Formula	Symmetry	Case	Method	Result	measured
LuTaO₄	I4₁/amd	-	PBEsol	elastic stiffness coefficient c13 92.03 GPa; elastic stiffness coefficient c33 274.4 GPa; elastic stiffness coefficient c44 7.01 GPa; Poisson's ratio (Hill) 0.412	-
PbWO₄	I4₁/amd	-	r2SCAN	elastic stiffness coefficient c13 51.53 GPa; elastic stiffness coefficient c33 141.7 GPa; elastic stiffness coefficient c44 14.58 GPa; Poisson's ratio (Hill) 0.392; speed of sound (longitudinal, polycrystalline) 3.578 km/s; speed of sound (shear waves, polycrystal) 1.506 km/s	-
ordered Sr₀.₅Ca₀.₅S	R-3m	-	LDA	elastic stiffness coefficient c13 42.44 GPa; elastic stiffness coefficient c33 103.9 GPa; elastic stiffness coefficient c44 51.25 GPa; Poisson's ratio (Hill) 0.235; speed of sound (longitudinal, polycrystalline) 5.881 km/s; speed of sound (shear waves, polycrystal) 3.460 km/s	-
TiTaC₂	P4/mmm	-	r2SCAN	elastic stiffness coefficient c13 138.9 GPa; elastic stiffness coefficient c33 635.9 GPa; elastic stiffness coefficient c44 202.7 GPa; Poisson's ratio (Hill) 0.208; speed of sound (longitudinal, polycrystalline) 7.800 km/s; speed of sound (shear waves, polycrystal) 4.734 km/s	-
Sc₃Al₂InN₆	P31m	-	PBEsol	elastic stiffness coefficient c13 126.4 GPa; elastic stiffness coefficient c33 147.9 GPa; elastic stiffness coefficient c44 71.88 GPa; Poisson's ratio (Hill) 0.334; speed of sound (longitudinal, polycrystalline) 7.394 km/s; speed of sound (shear waves, polycrystal) 3.693 km/s	-
hcp Mg	P63/mmc	-	revPBE	elastic stiffness coefficient c13 21.89 GPa; elastic stiffness coefficient c33 69.54 GPa; elastic stiffness coefficient c44 21.22 GPa; Poisson's ratio (Hill) 0.265; speed of sound (longitudinal, polycrystalline) 6.039 km/s; speed of sound (shear waves, polycrystal) 3.413 km/s	C13 21.8 GPa (hcp), C33 61.6 GPa (hcp, single crystal, 300 K), C44 16.4 GPa (experimental value quoted from the AIP Handbook), Poisson's ratio 0.291 (A3, 298 K), longitudinal speed of sound 5.77 km/s (polycrystal, 295 K), transverse speed of sound 3050 m/s, or 3.05 km/s (298 K, annealed)
B5P3As2	R3m	-	GFN1-xTB (tight binding)	elastic stiffness coefficient c13 56.42 GPa; elastic stiffness coefficient c33 368.4 GPa; elastic stiffness coefficient c44 120.4 GPa; Poisson's ratio (Hill) 0.176; empirically estimated Vickers hardness 20.04 GPa; speed of sound (longitudinal, polycrystalline) 9.219 km/s	-
Al₃As₂Sb	I-4m2	-	PBE	elastic stiffness coefficient c13 43.89 GPa; elastic stiffness coefficient c33 91.59 GPa; elastic stiffness coefficient c44 44.30 GPa	-
ordered Sn₀.₁Si₀.₉	I-4	-	GFN1-xTB (tight binding)	elastic stiffness coefficient c13 65.10 GPa; elastic stiffness coefficient c33 128.8 GPa; elastic stiffness coefficient c44 54.00 GPa; Poisson's ratio (Hill) 0.284; empirically estimated Vickers hardness 6.560 GPa; speed of sound (longitudinal, polycrystalline) 7.275 km/s	-
gamma-TiAl	P4/mmm	on the lattice of TiGa	WC	elastic stiffness coefficient c13 116.5 GPa; elastic stiffness coefficient c33 179.8 GPa; elastic stiffness coefficient c44 136.2 GPa; Poisson's ratio (Hill) 0.272; speed of sound (longitudinal, polycrystalline) 7.661 km/s; speed of sound (shear waves, polycrystal) 4.291 km/s	unstrained TiAl (γ, P4/mmm): Poisson's ratio 0.238
ordered Hg₀.₂₅Mg₀.₇₅S₀.₅Se₀.₅	P3m1	-	PBEsol	elastic stiffness coefficient c13 37.69 GPa; elastic stiffness coefficient c33 79.17 GPa; elastic stiffness coefficient c44 13.63 GPa; Poisson's ratio (Hill) 0.365; speed of sound (longitudinal, polycrystalline) 4.240 km/s; speed of sound (shear waves, polycrystal) 1.956 km/s	-
NbW₂	I4/mmm	-	PBE	elastic stiffness coefficient c13 167.3 GPa; elastic stiffness coefficient c33 419.6 GPa; elastic stiffness coefficient c44 105.3 GPa; Poisson's ratio (Hill) 0.304; speed of sound (longitudinal, polycrystalline) 5.173 km/s; speed of sound (shear waves, polycrystal) 2.745 km/s	-
Ru₃Rh	P-6m2	-	PBEsol	elastic stiffness coefficient c13 186.7 GPa; elastic stiffness coefficient c33 656.9 GPa; elastic stiffness coefficient c44 159.8 GPa; Poisson's ratio (Hill) 0.264; speed of sound (longitudinal, polycrystalline) 6.848 km/s; speed of sound (shear waves, polycrystal) 3.878 km/s	-
In₃ScAl₂N₆	P31m	-	r2SCAN	elastic stiffness coefficient c13 103.3 GPa; elastic stiffness coefficient c33 279.9 GPa; elastic stiffness coefficient c44 63.83 GPa; Poisson's ratio (Hill) 0.313; speed of sound (longitudinal, polycrystalline) 6.866 km/s; speed of sound (shear waves, polycrystal) 3.584 km/s	-
Co2SeS	P-6m2	-	PBEsol	elastic stiffness coefficient c13 133.3 GPa; elastic stiffness coefficient c33 256.2 GPa; elastic stiffness coefficient c44 16.33 GPa; Poisson's ratio (Hill) 0.405; speed of sound (longitudinal, polycrystalline) 5.405 km/s; speed of sound (shear waves, polycrystal) 2.158 km/s	-
ordered Cd₀.₈Mg₀.₂Se	I-4m2	-	PBEsol	elastic stiffness coefficient c13 45.39 GPa; elastic stiffness coefficient c33 61.36 GPa; elastic stiffness coefficient c44 22.28 GPa; Poisson's ratio (Hill) 0.365; speed of sound (longitudinal, polycrystalline) 3.714 km/s; speed of sound (shear waves, polycrystal) 1.713 km/s	-